Simulation summary

| crystal | symmetry | expt. | method | result |
|---|---|---|---|---|
| cubic Na2O (sodium oxide) | #225 | a = 5.55 Å (fluorite, X-ray diffraction) | PBE+D3 | lattice constant a 5.488 Å |
| vacancy-ordered double perovskite Cs2TeI6 | - | a = 11.7 Å (K2PtCl6 type, X-ray powder diffraction) | MS2 | lattice constant a 11.874 Å |
| tetragonal NaYTe4O10 | #133 | a = 8.934, c = 13.485 Å (298 K, diffraction) | rev-vdW-DF2 | lattice constant a 8.958 Å; c 13.489 Å |
| orthorhombic CrOCl | #59 | a = 3.179 Å (on the paper's own axes) | BEEF-vdW | lattice constant a 3.238 Å; lattice parameter b 3.901 Å; c 8.158 Å |